DFT results

According to PBE, V2PBr (Amm2) has a lattice constant b of 3.740 Å, a lattice constant c of 6.080 Å, a density of 4.891 g/cm³, a mean distance to the nearest neighbour of 2.499 Å, a shortest distance from P to its first shell of neighbours of 2.406 Å and a longest distance from P to its first shell of neighbours of 2.429 Å.
At the PBEsol level, ordered Cs0.5Rb0.5AuO2 (Amm2) shows a lattice constant b of 4.970 Å, a lattice constant c of 12.24 Å and a density of 6.105 g/cm³.
According to PBE, a 2D form of CuCl2 (uniaxial strain of +1.5% in the sheet plane, transverse to the shortest primitive vector) has a lattice constant b of 7.791 Å, a mean distance to the nearest neighbour of 2.276 Å, a height between the outermost atoms of 2.764 Å, a shortest distance from Cu to its first shell of neighbours of 2.276 Å, a longest distance from Cu to its first shell of neighbours of 2.276 Å and a transverse strain in the plane of -0.070 %.
According to PBEsol, CrGaF5 (Immm) has a lattice constant b of 6.284 Å, a lattice constant c of 7.689 Å and a density of 3.932 g/cm³.
According to PBEsol, TaNbO5 (Pmc2_1) ((010) in-plane biaxial strain of +2.4%) (remark: doubtful) has a lattice constant b of 5.692 Å and a strain normal to the (010) plane of 0.146 %.
As measured, CsFe2Se3 (Cmcm) has a = 9.834, b = 11.828, c = 5.673 Å (single crystal, single-crystal diffraction, on the paper's own axes). At the PBE level, CsFe2Se3 (Cmcm) (remark: not the ground state; doubtful) shows a lattice constant b of 12.63 Å and a mean distance to the nearest neighbour of 2.591 Å.
At the PBEsol level, Tl2AuCuO2 (C2/m) (remark: doubtful) shows a lattice constant b of 3.973 Å and a lattice constant c of 6.088 Å.
According to PBEsol, a 2D form of Sn3MgO4 (remark: doubtful) has a lattice constant b of 7.481 Å.
At the PBE level, a 2D form of AuHO2 (+0.75% uniaxial strain along the shortest lattice vector) shows a lattice constant b of 4.576 Å, a height between the outermost atoms of 1.119 Å, a shortest distance from H to its first shell of neighbours of 1.069 Å, a longest distance from H to its first shell of neighbours of 1.069 Å and a transverse strain in the plane of -0.259 %.
At the PBE+D3(BJ) level, AlB3N4 (Imm2) (remark: doubtful) shows a lattice constant b of 12.68 Å.
At the PBEsol level, ordered Sn0.25Si0.75O2 (C2) (remark: doubtful) shows a lattice constant b of 7.182 Å.
According to PBEsol, In2GeSiO7 (Cm) has a lattice constant b of 8.770 Å, a lattice constant c of 4.848 Å, a density of 5.352 g/cm³, a mean distance to the nearest neighbour of 1.764 Å and a β of the conventional cell of 102.0 °.
According to PBEsol, CuBiF4 (Cmmm) (at 12 gigapascals) has a lattice constant b of 6.718 Å, a lattice constant c of 3.857 Å, a density of 7.187 g/cm³, a mean distance to the nearest neighbour of 2.028 Å and a mean distance from the Bi site to its 6 nearest neighbours of 2.247 Å.
According to r²SCAN, InNa3Se2 (Pmmm) (remark: doubtful: the k-mesh, or the interpolation on it, may be too coarse) has a lattice constant b of 5.424 Å, a density of 3.005 g/cm³, a mean distance to the nearest neighbour of 2.774 Å and a shortest distance from Se to its first shell of neighbours of 2.712 Å.
According to PBE, a 2D form of MoS3 (-0.75% uniaxial strain along the shortest lattice vector) (remark: doubtful: the cell may not be fully relaxed) has a lattice constant b of 6.675 Å, a height between the outermost atoms of 7.053 Å and a transverse strain in the plane of 0.018 %.
Experiment gives AuO2F6 (P-1) a = 4.933, b = 4.973, c = 5.006 Å (diffraction, on the paper's own axes). According to r²SCAN+D3(BJ), AuO2F6 (P-1) (at 8 GPa) (remark: doubtful: two programs disagree under rev-vdW-DF2) has a lattice constant b of 4.652 Å, a shortest distance from O to its first shell of neighbours of 1.162 Å and a longest distance from O to its first shell of neighbours of 1.162 Å.
According to PBE, Pb3ZrTi2O9 (Cmm2) (at 5 gigapascals) (remark: doubtful) has a lattice constant b of 16.79 Å, a shortest distance from Zr to its first shell of neighbours of 1.986 Å and a change in volume of -7.603 %.
According to PBEsol, KCrAs2O7 (C2) ((001) in-plane biaxial strain of -1.5%) has a lattice constant b of 8.255 Å.
At the r²SCAN+D3(BJ) level, GeC (Imm2) (remark: doubtful) shows a lattice constant b of 13.40 Å.
At the r²SCAN+rVV10 level, PdN6H12O4 (C2/m) (remark: doubtful: two programs disagree under rev-vdW-DF2) shows a lattice constant b of 6.989 Å and a lattice constant c of 5.930 Å.
At the PBEsol level, Y6CoBr10 (P-1) (ε_[100] = -2%, uniaxial) (remark: doubtful: the cells may differ in a second way, such as a distortion that only some of them made, so their differences needn't come from the stated change) shows a lattice constant b of 8.940 Å, a lattice constant c of 8.891 Å, a density of 4.607 g/cm³, a mean distance to the nearest neighbour of 2.735 Å, a shortest distance from Co to its first shell of neighbours of 2.504 Å and a longest distance from Co to its first shell of neighbours of 2.622 Å.
At the PBE level, Mn2AlGa2 (Cmmm) (remark: doubtful) shows a lattice constant b of 13.73 Å.
At the PBE+D3(BJ) level, CuGaBr4 (C2/m) (ε_[010] = +0.5%, uniaxial) shows a lattice constant b of 3.772 Å, a lattice constant c of 6.457 Å, a density of 5.084 g/cm³, a mean distance to the nearest neighbour of 2.553 Å, a shortest distance from Cu to its first shell of neighbours of 2.620 Å and a longest distance from Cu to its first shell of neighbours of 2.653 Å.
At the PBEsol level, GeZnO2 (Pmc2_1) (remark: doubtful) shows a lattice constant b of 7.498 Å.